Simulation summary

Task: estimate the anisotropic Eliashberg theory in r²SCAN result for C6TiV5 (C2/m).
Answer: anisotropic Migdal–Eliashberg critical temperature Tc calculated with r²SCAN 16.3 K

As measured, BaTi2O5 (C2) has a density of 5.2 g/cm³ (monoclinic, single crystal).
Q: What does hybrid DFT (HSE06) give for barium dititanate (BaTi2O5) (C2)?
A: The calculated minimum vertical gap between the valence and conduction bands is 4.32 eV, the mass per unit volume is 5.11 g/cc and the energy relative to the most stable decomposition products is 18 meV per atom.

In experiments on BaCu2GeS4 (P31), the volume is 21.65 Å³/atom (diffraction).
Q: What does hybrid DFT (HSE06) give for BaCu2GeS4 (P3121)?
A: The cell volume per atom is 21.9 Å3/atom.

Task: estimate the DFT (r2SCAN) result for Pt2Sn2Sr3 (Pbcm).
Answer: net magnetic moment μ 0.00 μ_B/atom